Simulation summary

Task: estimate the r²SCAN result for orthorhombic B2MnMo in Amm2, no. 38.
Answer: theoretical density 7.49 g/cm3, signed distance to the hull of all other phases (positive above) 8 meV/atom, cohesive energy per atom 5.80 eV per atom and total DOS at the Fermi energy 0.22 per eV per atom

Q: What does GGA-PBE give for NaCaCd2 in Fm-3m?
A: The E_f is -0.2 eV per atom.

Q: What does r²SCAN, for the best-conducting or the mean polarisation give for cubic Ca4In3Si in Im-3m, no. 229?
A: The lowest plasmon energy ħω_p (highest-conductivity or averaged polarization) is 11.82 eV.

Q: What does r²SCAN+rVV10 give for orthorhombic Cl3Cs2ISn in Aem2, no. 39?
A: The theoretical density is 3.72 g/cm3, the signed distance to the hull of all other phases (positive above) is 15 meV/atom and the cohesive energy per atom is 3.22 eV per atom.

Q: What does r²SCAN+rVV10 with independent particles and HSE06's gap, where absorption reaches 1 per μm give for monoclinic O2S3Sb2Sr2 in C2/c, no. 15 (remark: by direct transitions alone, 0.12 eV above the indirect gap)?
A: The optical absorption edge taken at α = 1 μm⁻¹ is 2.39 eV.

Q: What does r²SCAN give for NaZnGaN2 in P3m1?
A: The atomic volume is 12 Å^3/atom.

Task: estimate the r²SCAN result for tetragonal CsH3K2Pd in P4/mmm, no. 123.
Answer: maximum phonon frequency ω_max at the Gamma point (no NAC) 1746 cm⁻¹, strongest IR peak wavenumber 822 cm⁻¹, IR intensity ratio I_max/ΣI 32 %, integrated molar absorption coefficient of the strongest IR line 1638 km/mol per formula unit and ΣI_IR/V (all modes) 31.70 km/mol per Å³

Q: What does r²SCAN give for orthorhombic CaO6PbTi2 in Pmc21, no. 26?
A: The E_f is -3.0 eV per atom.

Task: estimate the r²SCAN result for monoclinic Ho2MgO6Ti in P21, no. 4 (remark: without LO-TO splitting).
Answer: highest optical phonon frequency at Γ 737 cm⁻¹

Q: What does r²SCAN give for orthorhombic lithium peroxide in Cmce, no. 64?
A: The electronic contribution to the dielectric constant is 2.61, the lowest optic-mode frequency ω_opt,min is -94 cm⁻¹ and the highest Γ-point phonon frequency including LO–TO splitting is 916 cm⁻¹.

Task: estimate the r²SCAN result for K2LiGaF6 in Fm-3m.
Answer: electronic contribution to the dielectric constant 2.10, lowest Γ-point optical vibrational wavenumber 104 cm⁻¹ and highest Γ-point phonon frequency including LO–TO splitting 542 cm⁻¹

Task: estimate the r²SCAN result for orthorhombic lithium magnesium nitride.
Answer: theoretical density 2.43 g/cm3 and cohesive energy per atom 3.47 eV per atom
In the lab, LiMgN (antifluorite type) shows a density of 2.41 g/cm³.

Task: estimate the r²SCAN result for monoclinic hafnium trisulfide in P21/m, no. 11.
Answer: CBM effective mass 0.65 mₑ

Task: estimate the HSE06, on the structure from r²SCAN result for orthorhombic zinc selenocyanate in P212121, no. 19.
Answer: ε_∞ (HSE06) 2.97

Q: What does r²SCAN+rVV10 give for tetragonal Br4IInSn2 in I4/mcm, no. 140?
A: The splitting between the top two valence bands at the VBM is 0.49 eV, the minimum interband spacing to the next-higher band over near-edge electron states is 0.84 eV and the smallest energy separation to the next band among states near the valence band maximum is 0.00 eV.

Q: What does Boltzmann equation in PET-MAD, on a structure that the potential relaxed and DFT didn't give for trigonal PdPt2S6 in P3m1, no. 156 (temperature: 300)?
A: The mean phonon thermal conductivity κ_ph at 300 K from the Peierls-Boltzmann equation with a learned interatomic potential is 95.68 W/(m K), the phonon thermal conductivity in the direction of highest conductivity at 300 K from Boltzmann transport calculations with an ML potential is 142.94 W/(m K), the LTC in the most thermally resistive direction at 300 K from the phonon Boltzmann equation with MLIP force constants is 1.17 W/(m K), the MLIP-based Boltzmann-transport lattice thermal conductivity anisotropy (highest/lowest direction) at 300 K is 122.49, the average isotopically pure lattice thermal conductivity at 300 K (BTE, machine-learning potential) is 104.0 W/(m K) and the phonon ⟨Γ/ω⟩ at 300 K (MLIP, BTE) is 0.3 %.

Q: What does r²SCAN give for Zr4SnN2S in P-6m2?
A: The calculated band gap is 0.0 eV.

Q: What does HSE06+D3 give for triclinic Cl22Po3Zr5 in P1, no. 1?
A: The atomic volume is 29 Å^3/atom.

Task: estimate the G0W0 with spin-orbit coupling result for trigonal B2F2O3Pb in P31m, no. 157.
Answer: calculated band gap 7.6 eV

Task: estimate the r²SCAN, averaged at 300 K result for rhombohedral K2MgO7Ta2 in R-3m, no. 166.
Answer: average hole effective mass 3.14 mₑ

Task: estimate the r²SCAN+rVV10 result for orthorhombic As2Ca2Cd in Cmc21, no. 36 (remark: without LO-TO splitting).
Answer: highest optical phonon frequency at Γ 248 cm⁻¹

Task: estimate the r²SCAN+D3 result for Si3H in P-3m1.
Answer: theoretical density 1.98 g/cm3 and signed distance to the hull of all other phases (positive above) 38 meV/atom

Q: What does r²SCAN+rVV10 give for CaC2-type lutetium dicarbide?
A: The calculated band gap is 0.0 eV.
In the lab, LuC2 (I4/mmm) shows a band gap of 0 eV (a metal, no gap).

Task: estimate the r²SCAN+U result for monoclinic CrF5Li2 in C2/m, no. 12.
Answer: highest magnetic moment on any atom 2.38 μB, saturation magnetization 0.00 T and E(lowest non-FM order) − E(FM) -17 meV per magnetic atom

Q: What does GGA-PBE give for tetragonal Au2Sc in I4/mmm, no. 139?
A: The E_f is -0.8 eV per atom.
Experimentally, it has a formation enthalpy of -250.2 kJ/mol (high-temperature direct synthesis calorimetry).

Task: estimate the r²SCAN result for monoclinic calcium diphosphate in C2/m, no. 12 (remark: without LO-TO splitting).
Answer: highest optical phonon frequency at Γ 1105 cm⁻¹

Task: estimate the r²SCAN result for cubic Li12Sb3Sn in Pm-3m, no. 221.
Answer: theoretical density 3.34 g/cm3, signed distance to the hull of all other phases (positive above) 31 meV/atom, cohesive energy per atom 2.49 eV per atom and total DOS at the Fermi energy 0.30 per eV per atom

Q: What does rev-vdW-DF2 give for rhombohedral Bi2GeTe4 in R-3m, no. 166?
A: The magnetic moment is 0.0 μB per atom.

Q: What does r²SCAN give for tetragonal KLiSe2Zn in I-4m2, no. 119?
A: The atomic volume is 23 Å^3/atom.

Q: What does r²SCAN give for tetragonal Ge2Sm2Tl in P4/mbm, no. 127 (remark: 4f moments left out)?
A: The magnetic moment is 0.0 μB per atom.

Task: estimate the GGA-PBEsol result for orthorhombic N3NaTi2 in Imm2, no. 44.
Answer: magnetic moment 0.0 μB per atom

Task: estimate the r²SCAN+rVV10 result for orthorhombic AlCuP2Tl2 in Ibam, no. 72.
Answer: E_f -0.2 eV per atom